## Pb<sub>2</sub>ZrNbO<sub>6</sub> [P4mm, #99], +1.2% biaxial strain in the (001) plane
r²SCAN results
V/N: 14.4 Å^3/atom

## cubic perovskite strontium ferrate(IV), spins ferromagnetic
PBEsol results
V/N: 10.9 Å^3/atom

## YScGa6N8 [C2/m]
PBEsol results
formation energy: -0.52 eV atom⁻¹

## macedonite (lead titanium oxide)
PBEsol results
V/N: 12.6 Å^3/atom
observed: volume = 12.66 Å³/atom (90 K, diffraction)

## HfPN<sub>3</sub> [Amm2, #38]
vdW-DF-cx results
calculated minimum direct band gap: 0.682 eV

## NiRu [R-3m, #166], on the lattice of NiCu
LDA results
electronic DOS in a window of about ±0.2 eV centered on the Fermi energy: 1.028 states/eV per atom
Fermi-surface average of v<sub>F</sub>: 4.504 10⁵ m/s
largest atomic spin magnetic moment: 0.000 Bohr magnetons

## germanium(II) sulfide [R3m, #160]
PBEsol results
G<sub>VRH</sub>: 40.48 GPa
Hill-averaged Young's modulus: 97.12 GPa
C<sub>11</sub>: 130.3 GPa
C<sub>12</sub>: 27.98 GPa
C<sub>13</sub>: 33.33 GPa

## PbLa<sub>2</sub>TiO<sub>6</sub> [R-3, #148]
PBE results
K<sub>0</sub>: 93 GPa